formula; space group; system; method; remark; result; measured
Rb2CuAsCl6; P-3m1; -; PBEsol; -; volume per atom 25 Å3/atom; -
Ge2SnZrO6; Fm-3m; -; PBEsol; -; electron effective mass m* 0.30 m_0; -
Nd2Se3; P-3m1; -; SevenNet-0 (machine-learned potential); without LO-TO splitting; highest Γ-point phonon frequency 164 1/cm; -
Ga4Se3S; Cm; -; PET-OMat-S+D3(BJ) (machine-learned potential); -; volume per atom 24 Å3/atom; -
CsCl-type FeAl; -; (110)-plane biaxial strain: -1%; PBEsol; -; total magnetic moment per atom 0.4 μ_B/atom; -
SnSi4C5; R3m; +2.4% biaxial strain in the (10-10) plane; LDA; -; "c 39.93 angstrom; density 4.138 g/cm^3; nearest-neighbor distance averaged over all atoms 1.923 angstrom; shortest bond length from C to its first coordination sphere 1.867 angstrom; longest C bond length in the first coordination shell 2.065 angstrom; strain perpendicular to the (10-10) plane -0.888 %"; -
PtZrTiS6; -; sheet, biaxial in-plane strain ε = +0.75%; PET-OMat-S (machine-learned potential); -; "elastic strain energy 0.903 meV atom⁻¹; mean in-plane stress (σ_xx + σ_yy)/2 (negative in compression) 0.531 N/m"; -
ScGa2AlO6; R3; -; GW (G0W0 from PBE); -; theoretical minimum direct energy gap 6.130 eV; -
Sn2GeSe6; P-31m; (0001) plane strained biaxially by +2.4%, remaining dimensions unchanged; rev-vdW-DF2; without LO-TO splitting; highest Γ-point phonon frequency 236 1/cm; -
sudovikovite (PtSe2); -; -; r2SCAN+rVV10; without LO-TO splitting; highest Γ-point phonon frequency 227 1/cm; -
La2FeTiO6; P4/mmm; -; CHGNet 0.3.0 (machine-learned potential); without LO-TO splitting; highest Γ-point phonon frequency 685 1/cm; -
monoclinic HfO2; -; (100)-plane biaxial strain: -1%; PBE; -; volume per atom 12 Å3/atom; unstrained HfO2 (P21/c): volume = 11.53 Å³/atom (diffraction)
rutile SnO2; P42/mnm; +2.25% shear strain between [100] and [001]; PBE; -; "nearest-neighbor distance averaged over all atoms 2.080 angstrom; shortest bond length from Sn to its first coordination sphere 2.080 angstrom; longest Sn bond length in the first coordination shell 2.100 angstrom"; -
GaAl3N4; Pm; (010)-plane biaxial strain: -2%; r2SCAN; without LO-TO splitting; highest Γ-point phonon frequency 770 1/cm; -
SrHg2SnO5; P3m1; -; MS2; doubtful: it includes the strain energy of another functional's geometry; formation energy -1.1 eV per atom; -
YScSi2O7; C2; -; rSCAN; doubtful: it includes the strain energy of another functional's geometry; formation energy -3.5 eV per atom; -